First-principles data

Q: What does r²SCAN give for Li2TaSbO6 (P2/c)?
A: The density ρ is 6.25 g/cm³, the decomposition energy ΔEd (compound minus competing phases) is 17 meV per atom and the cohesion energy is 5.45 eV atom⁻¹.

Task: estimate the r2SCAN+rVV10 result for TlCa2AsTe4 (Cm).
Answer: ΔEf -1.00 eV atom⁻¹

Task: estimate the r²SCAN result for LiIr(SO4)2 (C2/m) (remark: without LO-TO splitting).
Answer: top zone-centre optical mode 1322 1/cm

Q: What does HSE06 give for Sr3Rh(CN)3 (P6_3/m)?
A: The theoretical VBM–CBM gap is 1.44 eV.

Task: estimate the r2SCAN, from the optical spectrum result for purple plague (AuAl2) (Fm-3m).
Answer: free-carrier plasma energy 7.72 eV

Task: estimate the r2SCAN+rVV10 result for SbBr3 (P63/mcm).
Answer: magnetic moment per atom 0.00 μB per atom

Q: What does HSE06 give for Li3In3Mo2O12 (R3)?
A: The theoretical smallest valence-to-conduction band separation at the same k-point is 3.66 eV.

Task: estimate the r2SCAN+rVV10 result for AgTa3S6 (P-62m).
Answer: ΔEf -1.07 eV atom⁻¹

Task: estimate the r²SCAN result for magnesium fluoride (P-31m).
Answer: atomic volume 10.7 A^3/atom
When MgF2 (P42/mnm) is measured, the volume is 10.73 Å³/atom (diffraction).

Q: What does r2SCAN+rVV10 give for NaInBi2 (P4/mmm)?
A: The density ρ is 8.16 g/cm³, the cohesion energy is 2.39 eV atom⁻¹ and the density of states at the Fermi level is 0.41 per eV per atom.

Q: What does derived from perturbation theory for the dielectric response (r2SCAN) give for Rb2PtSe2 (Immm)?
A: The maximum refractive index n over all polarization directions is 2.79 and the average transverse effective charge of platinum is 0.40 e.

Q: What does HSE06 give for YPtI (R-3m)?
A: The theoretical smallest valence-to-conduction band separation at the same k-point is 0.95 eV and the theoretical band gap including spin-orbit coupling is 0.79 eV.

Q: What does r²SCAN give for ZrCuSiAs (P4/nmm)?
A: The ΔEf is -0.68 eV atom⁻¹.

Q: What does r²SCAN give for half-Heusler ScNiBi (F-43m) (temperature: 300, carriers: electrons, doping: 19)?
A: The electron drift mobility along the second-best axis at T = 300 K from AMSET is 159 cm²/(V s), the AMSET n-type conductivity at 300 K for n = 10¹⁹ cm⁻³ is 174 S/cm, the CBM deformation potential E_def is 0.7 eV, the ε∞ used in AMSET is 19.5 and the ε_static as supplied to AMSET is 23.6.

Task: estimate the r2SCAN+rVV10 result for KYTe2 (R-3m).
Answer: ΔEf -1.67 eV atom⁻¹

Task: estimate the Boltzmann equation in r2SCAN, with Ge's mass set to 28.1 result for Ca2Ge (Fm-3m) (temperature: 300, mass of: Ge, mass: 28.1).
Answer: directionally averaged κL at 300 K from the r2SCAN phonon BTE with one element's mass altered 8.50 W/mK, lattice thermal conductivity along the most conductive direction at 300 K (BTE, r2SCAN, atomic mass of one element changed) 8.50 W/mK, r2SCAN BTE phonon thermal conductivity κph in the direction of poorest heat conduction at 300 K, with one element assigned a different mass 8.50 W/mK, ratio of maximum to minimum directional lattice thermal conductivity at 300 K from the Boltzmann transport equation with r2SCAN and an altered atomic mass for one element 1.00, orientationally averaged lattice thermal conductivity κl at 300 K with monoisotopic elements and mass substitution on one species (Peierls–Boltzmann equation, r2SCAN) 8.70 W/mK and average frequency-normalised phonon broadening at 300 K from Boltzmann transport in r2SCAN with a modified mass for one element 2.2 %

Task: estimate the optB86b-vdW result for Hg3In2Se6 (P31m).
Answer: magnetic moment per atom 0.00 μB per atom

Q: What does DD-r2SCANH with spin-orbit coupling give for lithium thioantimonite (R3m)?
A: The theoretical VBM–CBM gap is 3.98 eV.

Task: estimate the r2SCAN+rVV10 result for LaIrPtSi2 (I-4m2).
Answer: magnetic moment per atom 0.00 μB per atom

Q: What does PBEsol give for SnOsS (Pmn21)?
A: The density ρ is 10.58 g/cm³.

Q: What does PBEsol give for Cs6CdC48 (Cmmm)?
A: The density ρ is 3.26 g/cm³ and the density of states at the Fermi level is 0.29 per eV per atom.

Task: estimate the HSE06 result for SrGa2N2 (R-3m).
Answer: magnetic moment per atom 0.00 μB per atom

Task: estimate the r²SCAN result for NaMgAl(CN2)F4 (Pnma) (gap: HSE06, wavelength: 546, thickness: 500).
Answer: theoretical Kane energy at the minimum direct band gap 0.00 eV

Task: estimate the r2SCAN, of the electrons alone result for demicheleite-(I) (BiSI) (Pnma).
Answer: Δn 0.648 and index of refraction (n) 2.943

Task: estimate the r2SCAN+rVV10 result for K2SnSe3 (Cmce).
Answer: phonon-screened binding energy Eb of the lowest-energy exciton 0.0817 eV, radius aX of the lowest-lying exciton (lattice polarisation included) 11.3 angstrom, energy below which phonons contribute 90% of the ionic screening 32 meV, relative reduction in the lowest exciton's binding energy due to phonon screening 40 % and ratio of direct exciton binding energy to highest polar phonon energy 2.58

Q: What does PBEsol, Reuss's bound at 300 K give for rock salt strontium sulfide?
A: The bulk modulus in the Reuss approximation at 300 K calculated with the PBEsol functional is 51 GPa.
In the lab, it shows a bulk modulus of 58 GPa (powder).

Task: estimate the PBEsol result for LaNi4Zn (P-6m2).
Answer: electrical resistivity at 300 K 24.9 μΩ-cm

Task: estimate the r2SCAN+D4 result for hexagonal GST-147.
Answer: density ρ 6.30 g/cm³ and decomposition energy ΔEd (compound minus competing phases) -1 meV per atom
As measured, it has a density of 6.503 g/cm³ (trigonal, calculated from lattice parameters).

Task: estimate the r2SCAN, for the best-conducting or the mean polarisation result for YGeS (P4/nmm) (wavelength: 633, thickness: 10) (remark: above a zero of ε1 at 2.74 eV that is too damped to count).
Answer: lowest plasmon energy for the electric field along the most conductive direction or averaged over directions 17.44 eV

Task: estimate the phonons alone in r2SCAN, at 300 K result for Sr4IrPt3P4 (R3).
Answer: electron mean free path at 300 K 1.4 nm

Task: estimate the HSE06 result for ZrIrSb (F-43m).
Answer: theoretical VBM–CBM gap 2.09 eV
Experiment gives it an optical gap of 1.9 eV (diffuse reflectance).

Q: What does r2SCAN+rVV10 give for L10 PtZn?
A: The α_sol (flat surface) is 34 %.